Computed values

cubic Cu₄OS [P4̄3m], uniaxially strained by -2% along [111] by GGA-PBEsol (remark: without LO-TO splitting) => highest Γ-point phonon frequency 607 cm^-1
wurtzite CdSe by GGA-PBEsol => volume 28.3 A^3/atom [measured: volume = 28.05 Å³/atom (diffraction)]
orthorhombic Hg₂GeSe₄ [Aem2] by GGA-PBE (remark: doubtful: it includes the strain energy of another functional's geometry) => relative energy E_rel (reference: I4̄ ordering) 56.03 meV atom⁻¹
cubic GaNiPdCu [F4̄3m] by GGA-PBE => D_calc 9.491 g/cm^3, mean distance to the closest neighbouring atom 2.569 Å, a-axis lattice constant 5.933 Å, mean Pd-site bond distance (CN = 8) 2.569 Å
trigonal GeBi₂Sb₂Se₇ [P3m1] by HSEsol (remark: doubtful: the step to a band edge, which was taken from another method's bands, may not hold here) => calculated band-gap energy 0.38 eV
hexagonal MoLa₂N₂O₂ [P6̄m2], under 20 GPa pressure by LDA (remark: doubtful) => net magnetic moment μ 0.00 Bohr magnetons per atom
Al3B5N8 [Pmm2] by LDA => volume 10.0 A^3/atom
rhombohedral ZrHfAl₄C₅ [R3m], biaxial ε∥ = -1.2%, (0001) plane by GGA-PBEsol => calculated band-gap energy 0.00 eV